{"compound": "orthorhombic SnCuSb2", "space_group": "Cmmm, #65", "method": "DFT-PBEsol", "mean atomic volume [Å³/atom]": 24}
{"compound": "ZrTiNi4Si4", "space_group": "Cmmm", "method": "MACE-MPA-0 (machine-learned potential)", "formation enthalpy [eV/atom]": -0.8}
{"compound": "orthorhombic Li2NaSe9", "space_group": "Imm2, #44", "method": "DFT-r2SCAN", "lowest Γ-point phonon frequency excluding acoustic modes (imaginary reported as negative) [cm^-1]": 20.66}
{"compound": "LaAuGa6", "space_group": "P4/mmm", "system": "+1% biaxial strain in the (100) plane", "method": "DFT (LDA)", "DOS near EF (about ±0.2 eV) [states/eV per atom]": 0.278}
{"compound": "rhombohedral ZnGeN2", "space_group": "R-3m, #166", "method": "DFT (LDA)", "remark": "without LO-TO splitting", "top zone-centre optical mode [cm^-1]": 644, "experiment": "ZnGeN2 (Pna21): highest zone-centre phonon = 785.9 cm⁻¹ (single crystal, polarized micro-Raman)"}
{"compound": "Mg2Si", "space_group": "Fm-3m", "system": "-1% biaxial strain in the (111) plane", "method": "DFT-PBEsol", "lowest Γ-point phonon frequency excluding acoustic modes (imaginary reported as negative) [cm^-1]": 264.4}
{"compound": "CsSnTlCl6", "space_group": "P312", "method": "G0W0+BSE", "binding energy of the first direct exciton [eV]": 1.321, "EX (lowest bright state) [eV]": 2.631, "refractive index at 589 nm including excitonic effects": 1.831}
{"compound": "α-cristobalite SiO2", "system": "(100) in-plane biaxial strain of +1%", "method": "BKS (force field)", "strain energy [meV per atom]": 0.442, "average in-plane stress (tensile positive) [GPa]": 0.536}
{"compound": "trigonal La2CCl2", "space_group": "P-3m1, #164", "system": "lattice parameters set to Gd2CCl2 values", "method": "r2SCAN+SOC", "calculated min. direct gap [eV]": 0.391}
{"compound": "rhombohedral Sc2GeTe", "space_group": "R3m, #160", "method": "HISS", "mean atomic volume [Å³/atom]": 24}
{"compound": "orthorhombic La2Br4ICl", "space_group": "Amm2, #38", "system": "under 4 GPa", "method": "DFT-HSE06", "calculated VBM–CBM gap [eV]": 3.2}
{"compound": "SnGe", "space_group": "P-6m2", "system": "+0.75% uniaxial strain along [0001]", "method": "DFT (LDA)", "DOS near EF (about ±0.2 eV) [states/eV per atom]": 0.037, "strain energy [meV per atom]": 0.585, "uniaxial stress (tension positive) [GPa]": 0.916}
{"compound": "rhombohedral Bi", "space_group": "R-3m, #166", "system": "-1.5% uniaxial deformation along [1-100]", "method": "PET-OMat-S (machine-learned potential)", "lowest Γ-point phonon frequency excluding acoustic modes (imaginary reported as negative) [cm^-1]": 76.75}
{"compound": "lithium niobite (NbLiO2)", "system": "(10-10) in-plane biaxial strain of +1%", "method": "DFT-PBEsol", "strain energy [meV per atom]": 2.069, "average in-plane stress (tensile positive) [GPa]": 3.451}
{"compound": "Zr4PtZn", "space_group": "Cmmm", "method": "DFT-HSE06", "formation enthalpy [eV/atom]": -0.5}
{"compound": "Ti2CAs", "space_group": "P63/mmc", "method": "DFT-PBEsol", "lowest Γ-point phonon frequency excluding acoustic modes (imaginary reported as negative) [cm^-1]": 121.5, "ρph(300 K) in the ab plane [μΩ-cm]": 34.23, "c-axis electron-phonon resistivity at 300 K [μΩ-cm]": 18.75, "electron-phonon interaction constant lambda": 0.503, "electron mean free path at 300 K [nm]": 4.673}
{"compound": "orthorhombic Ag2SrGeS4", "space_group": "I222, #23", "method": "PET-OMat-S (machine-learned potential)", "bulk elastic modulus [GPa]": 39}
{"compound": "tetragonal Zr3SiO8", "space_group": "I-42m, #121", "method": "DFT-r2SCAN", "remark": "without LO-TO splitting", "top zone-centre optical mode [cm^-1]": 847}
{"compound": "tetragonal MoWCaSrO8", "space_group": "I-4, #82", "method": "DFT-PBEsol", "remark": "without LO-TO splitting", "top zone-centre optical mode [cm^-1]": 906}
{"compound": "β-Sn", "system": "-3.6% uniaxial deformation along [100], cell otherwise fixed", "method": "HSE12s", "remark": "without LO-TO splitting", "top zone-centre optical mode [cm^-1]": 143, "experiment": "unstrained Sn (beta-Sn, body-centred tetragonal, I41/amd): highest zone-centre phonon = 125.1 cm⁻¹ (300 K, Raman scattering)"}
{"compound": "tetragonal SnPt2MgSr", "space_group": "I-4m2, #119", "method": "DFT-r2SCAN", "bulk resistivity × MFP, c direction [10⁻¹⁶ Ω m²]": 18.98}
{"compound": "tetragonal CrCo2Te4", "space_group": "P-42m, #111", "method": "vdW-DF-cx", "remark": "not the ground state; doubtful: the cell isn't fully relaxed", "mean atomic volume [Å³/atom]": 23}
{"compound": "MgPbCdCuTe4", "space_group": "P2/m", "method": "MACE-MPA-0 (machine-learned potential)", "remark": "without LO-TO splitting", "top zone-centre optical mode [cm^-1]": 261}
{"compound": "Ag2Al", "space_group": "Cmmm", "method": "DFT-HSE06", "formation enthalpy [eV/atom]": -0.1}